DFT results

Task: estimate the SCAN result for SrScZrAs₃ [P2₁/m].
Answer: density 5.31 g/cm³ and states at Fermi level 0.14 per eV per atom

Q: What does r²SCAN give for the Ca₂MnAl₃(101̄0) surface [P6₃/mmc]?
A: The surface energy is 0.91 J/m2.

Task: estimate the r2SCAN+U result for TiTc2O6 [Pbcn] (no spin).
Answer: bulk modulus 245 GPa

Task: estimate the r2SCAN+rVV10 result for the (110) surface plane of TlInSe₂ (thallium indium diselenide) [I4/mcm] (remark: may be polar).
Answer: surface energy 0.72 J/m2

Q: What does r²SCAN give for SrZr₂N₂S₂ [R3̄m]?
A: The density is 4.93 g/cm³, the energy above competing phases is 111 meV/atom and the cohesive energy is 6.10 eV/atom.

Task: estimate the r²SCAN result for Cr₃BC [Pnma].
Answer: volume 9.4 Å³/atom

Q: What does r²SCAN give for Pd₆VSe₂S₆ [R3]?
A: The volume is 18.6 Å³/atom.

Q: What does r²SCAN give for Cr₅B₄ [Immm]?
A: The volume is 8.7 Å³/atom.

Task: estimate the AFQMC on cohesion (with the RPA's size correction) result for NaMg₂AlS₄ [I4̄].
Answer: cohesive energy by AFQMC 4.02 eV per atom and share of the cohesive energy that comes from correlation 29 %

In experiments on WN (P-6m2), the bulk modulus is 383 GPa.
Q: What does r²SCAN give for WN (tungsten mononitride) [Pnma]?
A: The bulk modulus is 371 GPa.

Task: estimate the r2SCAN+rVV10 result for CsTlFe₂O₄ [P1].
Answer: volume 19.0 Å³/atom

Task: estimate the r²SCAN result for SrHf₂H₆ [P4/nmm].
Answer: net magnetic moment 0.04 μB/atom

Q: What does r²SCAN give for Fe₂Pd₃Si [P4/mmm]?
A: The net magnetic moment is 1.12 μB/atom.

Q: What does r2SCAN+U give for Ni₃HfO₅ [P1̄]?
A: The formation energy is -2.08 eV/atom.

Q: What does QSGW give for Cd₃SeS₂ [Cmc2₁]?
A: The theoretical band gap is 2.77 eV.

Q: What does r2SCAN+U give for Fe₂MoO₆ [Cc]?
A: The net magnetic moment is 0.00 μB/atom.

Q: What does r2SCAN+rVV10 give for LaSmSiO5 [C2/c] (remark: 4f moments left out)?
A: The net magnetic moment is 0.00 μB/atom.

Task: estimate the r²SCAN result for CaSnNbN₃ [Cc].
Answer: density 4.82 g/cm³ and cohesive energy 5.12 eV/atom

Q: What does r²SCAN give for BaNi₂Fe₂N₄ [P2]?
A: The density is 5.34 g/cm³, the energy above competing phases is 98 meV/atom, the cohesive energy is 4.68 eV/atom and the states at Fermi level is 0.35 per eV per atom.

Q: What does r²SCAN give for bixbyite-type vanadium trioxide (remark: the magnetic order is undecided)?
A: The net magnetic moment is 0.80 μB/atom.

Task: estimate the the learned potential PET-MAD, at its own relaxed structure and not DFT's result for Al₄C [R3̄m].
Answer: volume in a learned potential, at its own relaxed structure 13.88 Å³ per atom, formation energy in a learned potential, at its own relaxed structures 0.036 eV per atom and energy above rivals in a learned potential, at its own relaxed structures 131 meV per atom

Task: estimate the r²SCAN result for CeHSe [I4₁md].
Answer: volume 19.2 Å³/atom

Q: What does r²SCAN give for Ti₃C [Immm]?
A: The volume is 14.6 Å³/atom.

Task: estimate the r²SCAN result for TiTa₂AgZnSn₂Ge [I4].
Answer: density 10.06 g/cm³, energy above competing phases 103 meV/atom, cohesive energy 4.58 eV/atom and states at Fermi level 0.40 per eV per atom

Q: What does r²SCAN give for Na₉Li₄Fe₃Zr₃Ti₅O₂₇ [P1]?
A: The bulk modulus is 104 GPa.

Q: What does r2SCAN+DMFT at 600 K, paramagnetic give for BaCuO₂ (barium cuprate) [P6/mmm] (double counting: following, kelvin: 600)?
A: The paramagnet's gap by DMFT is 0.0 eV, the mass enhancement by DMFT is 1.19, the electronic heat capacity coefficient γ by DMFT, per formula unit is 2.2 mJ/(mol K²), the paramagnet's largest lasting local moment along one axis by DMFT is 0.08 μB and the largest instantaneous local moment along one axis by DMFT is 0.66 μB.

Q: What does HSE give for CsOsO₄ [I4₁/a]?
A: The theoretical least direct gap is 1.39 eV.

Q: What does r²SCAN give for Nb₂Fe [I4₁/amd]?
A: The largest atomic moment is 2.40 μB, the magnetisation is 0.55 T, the size of the spin polarisation at Fermi level is 9 % and the lead of parallel spins over the best other order is 7 meV per magnetic atom.

Q: What does r2SCAN+U give for NiCo2O4 [Imma]?
A: The volume is 9.7 Å³/atom.

Q: What does r²SCAN give for the ordered HfTe₀.₅Se₀.₅(112̄0) surface [P6̄m2]?
A: The work function is 3.51 eV.

Task: estimate the r²SCAN result for VPd₄Cu₃ [Im3̄m].
Answer: shear modulus 45 GPa and Young's modulus 125 GPa

Q: What does PBEsol+DMFT at 600 K with a fixed double counting, paramagnetic give for Fe3Rh4In [Im-3m] (double counting: fixed, bands: pbesol, kelvin: 600)?
A: The paramagnet's gap by DMFT is 0.0 eV, the paramagnet's largest lasting local moment along one axis by DMFT is 2.92 μB and the largest instantaneous local moment along one axis by DMFT is 3.06 μB.